{"formula": "In₂₄IrAs₇Se₂₄", "sg": "Cm", "xc": "DFT-HSE06", "computed energy gap [eV]": 1.1}
{"formula": "ScCrGe₂", "sg": "Pbam", "xc": "DFT-r2SCAN", "cell volume per atom [Å³/atom]": 17}
{"formula": "La₂InO₂", "sg": "I4/mmm", "xc": "r2SCAN+rVV10", "density [g/cm3]": 6.03, "energy relative to competing phases [meV atom⁻¹]": 36, "E_coh [eV per atom]": 6.04}
{"formula": "(111) ZrNiBC surface", "sg": "P4/nmm", "case": "NSP calculation", "xc": "DFT-r2SCAN", "work function [eV]": 4.1}
{"formula": "OsSi15C16", "sg": "Cm", "xc": "DFT-HSE06", "computed energy gap [eV]": 1.9}
{"formula": "Sc₄ZrN₅", "sg": "I4/m", "xc": "DFT-r2SCAN", "cell volume per atom [Å³/atom]": 11}
{"formula": "SrAu5", "sg": "P6/mmm", "xc": "r2SCAN+rVV10", "equilibrium crystal shape (ECS) elongation": 1.11, "flatness of the Wulff polyhedron": 1, "fraction of the Wulff shape covered by the predominant {hkl} family [%]": 27, "weighted surface energy of the Wulff shape [J/m2]": 1.103, "formation energy of a 5-nanometer particle [eV per atom]": -0.278, "equilibrium morphology sphericity": 0.98}
{"formula": "Cu2BeSnSe4", "sg": "I-4", "case": "(101) surface", "xc": "r2SCAN+rVV10", "surface energy σ [J/m2]": 0.6}
{"formula": "(101̄1) Sc₃Sn surface", "sg": "P6₃/mmc", "xc": "DFT-r2SCAN", "surface energy σ [J/m2]": 1.3}
{"formula": "(110) TcZn₈Si₇Sb₁₆ surface", "sg": "I4̄", "xc": "DFT-PBEsol", "surface energy σ [J/m2]": 0.7}
{"formula": "Ba2PbO4", "sg": "Pbam", "case": "neutral Pb vacancy", "xc": "DFT-r2SCAN", "change in net magnetic moment per vacancy [μ_B]": 0.00}
{"formula": "ilmenite-type CuVO3", "sg": "R-3", "case": "In on V's site", "xc": "r2SCAN, against HSE06's band edges", "depth of the defect's deepest level from the nearer band edge [eV]": 0.31}
{"formula": "HgSb2", "sg": "P-3m1", "xc": "derived from r2SCAN, and from the RPA on the lowest face (on RPBE's orbitals, with r2SCAN's relaxation)", "Rice–Thomson ratio μb/γ (b = atomic spacing, γ = RPA surface energy)": 14.3}
{"formula": "(110) Ca₂CuAl surface", "sg": "Fm3̄m", "xc": "r2SCAN+rVV10", "surface energy σ [J/m2]": 0.5}
{"formula": "(110) GeI₂Cl surface", "sg": "C2/m", "xc": "r2SCAN+rVV10", "surface energy σ [J/m2]": 0.1}
{"formula": "ScMg₃", "sg": "Fm3̄m", "xc": "DFT-r2SCAN", "net magnetization [Bohr magnetons per atom]": 0.0}
{"formula": "ScMg₂", "sg": "Cmcm", "xc": "DFT-r2SCAN", "cell volume per atom [Å³/atom]": 23}
{"formula": "ZnIn₄P₄S", "sg": "R3m", "case": "native Zn interstitial (Znᵢ)", "xc": "the study of a defect (r2SCAN, against HSE06's band edges)", "E_f(defect) at EF = (EV + EC)/2 for the most favorable chemical potentials [eV]": 0.90, "midgap interstitial formation energy E_form relative to the elemental phase [eV]": 0.90}
{"formula": "Zn₂TeO₅", "sg": "C2/c", "xc": "DFT-HSE06", "computed smallest valence-to-conduction band separation at the same k-point [eV]": 3.36, "computed band gap in the presence of spin-orbit coupling [eV]": 3.20, "density [g/cm3]": 6.26, "energy relative to competing phases [meV atom⁻¹]": 22}
{"formula": "Sc₅TiN₆", "sg": "C2/m", "xc": "DFT-r2SCAN", "cell volume per atom [Å³/atom]": 11}
{"formula": "Sn₂Sb₂Te₅", "sg": "P3̄m1", "xc": "HSE06+D3", "cell volume per atom [Å³/atom]": 30}
{"formula": "Sr₈Al₁₂PoO₂₄Se", "sg": "P4̄3m", "xc": "DFT-HSE06", "cell volume per atom [Å³/atom]": 18}
{"formula": "OsGe", "sg": "P2₁3", "xc": "DFT-r2SCAN", "bulk elastic modulus [GPa]": 196}
{"formula": "(331) Ca₆Sn₂O surface", "sg": "Fm3̄m", "xc": "DFT-r2SCAN", "remark": "may be polar", "surface energy σ [J/m2]": 0.9}
{"formula": "ZnIn₂SnAs₄", "sg": "I4̄2m", "case": "H interstitial (Hᵢ)", "xc": "r2SCAN+rVV10, against HSE06's band edges", "E_f(H_i⁺, EF = E_VBM) [eV]": 1.06}
{"formula": "(311) zinc-blende InP surface", "sg": "F4̄3m", "xc": "DFT-r2SCAN", "remark": "may be polar", "surface energy σ [J/m2]": 0.9, "observed": "InP (F-43m): surface energy = 0.86 J/m² (single crystal, (110) face, indentation bend fracture)"}
{"formula": "(101̄) Ni₂V₄O₉ surface", "sg": "Cc", "xc": "r2SCAN+rVV10", "surface energy σ [J/m2]": 1.5}
{"formula": "NbCrSi", "sg": "P6̄2m", "xc": "DFT-PBEsol", "formation enthalpy [eV per atom]": -0.6}
{"formula": "Nd₆Ge₃S₁₄", "sg": "P3", "xc": "r2SCAN+rVV10", "remark": "4f moments left out", "net magnetization [Bohr magnetons per atom]": 0.0}
{"formula": "orthorhombic CdSnO₃", "xc": "DFT-HSE06", "computed smallest valence-to-conduction band separation at the same k-point [eV]": 2.57, "observed": "optical gap = 3.0 eV (at an unstated temperature)"}
{"formula": "(112) SnBi surface", "sg": "I4̄m2", "xc": "RPBE", "remark": "perhaps lowered by a distortion", "surface energy σ [J/m2]": 0.2}
{"formula": "Bi4As3Se", "sg": "Pm", "case": "(10-1) surface", "xc": "r2SCAN+rVV10", "surface energy σ [J/m2]": 0.4}